rhombohedral chromium manganese telluride (CrMnTe$_{2}$) (R3m, rhombohedral), (11-20)-oriented surface, 6.6 Å thick layer
functional: PBE
γ$_{surf}$: 0.32 J/m2

orthorhombic yttrium zirconium boride (YZrB$_{4}$) (Immm, orthorhombic)
functional: r2SCAN
electronic DOS in a window of about ±0.4 eV centered on the Fermi energy: 0.198 states/eV per atom

tetragonal Fe-Co-Ni compound Fe$_{2}$CoNi (P4/mmm, tetragonal), (110)-oriented surface, 6.8 Å thick layer
functional: EAM (force field)
γ$_{surf}$: 1.76 J/m2

InGaS3 (Cm), (010) surface, 3.8 Å film
functional: HSE06@PBE
conduction band minimum below the vacuum level: 3.64 eV

Hf$_{2}$CSn MAX phase (P6$_{3}$/mmc, hexagonal), neutral vacancy on the Sn sublattice, 32-site supercell
functional: PBEsol
average outward movement of the atoms coordinating the defect site: -0.011 angstrom
displacement d$_{max}$ of the most displaced host atom: 0.058 angstrom

tetragonal Ti-Ru-Cu compound TiRu$_{2}$Cu (P4/mmm, tetragonal), (110)-oriented surface, 4.3 Å thick layer
functional: LDA
remark: doubtful: it includes the strain energy of another functional's geometry
γ$_{surf}$: 2.24 J/m2

Ta3WS8, sheet
functional: PBEsol
remark: doubtful: it includes the strain energy of another functional's geometry
formation energy from the elements: -1.10 eV/atom

monoclinic Ge1 O8 Ti1 Zr2 (Cm, monoclinic)
functional: PBE
calculated largest eigenvalue gap in the neighborhood of the Fermi level: 3.003 eV
calculated E$_{LUMO}$ − E$_{HOMO}$: 3.003 eV

rhombohedral sodium bismuth disulfide (R-3m, rhombohedral), (11-20)-oriented surface, 12.2 Å thick layer
functional: PBE+D3(BJ)
remark: doubtful: it includes the strain energy of another functional's geometry
γ$_{surf}$: 0.80 J/m2

tetragonal cobaltous chloride (I-42d, tetragonal), Bi-for-Co substitution, 1 out of 10
functional: revPBE
calculated largest eigenvalue gap in the neighborhood of the Fermi level: 0.802 eV
calculated E$_{LUMO}$ − E$_{HOMO}$: 0.000 eV
experiment: undoped CoCl2 (R-3m): optical gap = 3.35 eV (single crystal, charge-transfer absorption edge)

KCu3S2 (C2/m), neutral Cu vacancy (10-fold site), 36-atom cell, from the pure elements
functional: MACE-MPA-0 (machine-learned potential)
ΔE$_{f}$: 0.09 eV

BaCO3 (Pnma), (001) surface, 13.3 Å film
functional: LDA
ionization energy: 4.42 eV

orthorhombic Ge1 Sc2 Se1 Te3 (Imm2, orthorhombic), (100)-oriented surface, 14.3 Å thick layer
functional: PW91
conduction band minimum below the vacuum level: 4.25 eV

rhombohedral tungsten vanadium nitride (WV$_{6}$N$_{7}$) (R-3, rhombohedral), neutral interstitial N, 28-site supercell
functional: r2SCAN
electronic DOS in a window of about ±0.4 eV centered on the Fermi energy: 0.478 states/eV per atom

trigonal ordered W$_{0.5}$Mo$_{0.5}$N (P3m1, trigonal), (11-20)-oriented surface, 5.8 Å thick layer
functional: PBE
remark: doubtful: it includes the strain energy of another functional's geometry
γ$_{surf}$: 1.34 J/m2

monoclinic Mo1 S1 Se1 (Cm, monoclinic)
functional: HSE06@PBE
calculated minimum direct band gap: 1.886 eV

orthorhombic nickel monogermanide (Pmmn, orthorhombic), (010)-oriented surface, 6.7 Å thick layer
functional: r2SCAN
remark: doubtful: it includes the strain energy of another functional's geometry
γ$_{surf}$: 1.19 J/m2

Ta2VC3 (I4/mmm), (110) surface, 6.6 Å film
functional: PBE
mean nearest-neighbor separation: 2.105 angstrom
geometric slab thickness excluding atomic radii: 4.563 angstrom
smallest interatomic separation: 1.969 angstrom

SnGeS4 (P3m1), In substituting for Sn, 1 in 4
functional: PBE+D3(BJ)
unit-cell parameter a: 3.540 angstrom
length of lattice vector c: 11.43 angstrom
mean dopant–neighbour distance over the 6 closest atoms: 2.583 angstrom
relative variation of the volume per atom: -1.208 %

rhombohedral ordered In$_{0.6}$Al$_{0.4}$As (R3m, rhombohedral), neutral In on the Al site (site 1 of 2), 40-site supercell
functional: r2SCANh
calculated largest eigenvalue gap in the neighborhood of the Fermi level: 1.166 eV
calculated E$_{LUMO}$ − E$_{HOMO}$: 1.166 eV

orthorhombic Bi1 Br2 Cl2 Li1 (Cmmm, orthorhombic)
functional: PBE+D3(BJ)
remark: without LO-TO splitting
top zone-centre optical mode: 263 cm⁻¹

MgZr (R-3m), (11-20) surface, 6.1 Å film
functional: r2SCAN
workfunction: 3.38 eV

monoclinic O7 Sc2 Si1 Ti1 (Cm, monoclinic), (010)-oriented surface, 4.3 Å thick layer
functional: PW91
calculated band-gap energy: 3.18 eV

BaCu2PAs (I4mm), (100) surface, 4.1 Å film
functional: WC
workfunction: 4.48 eV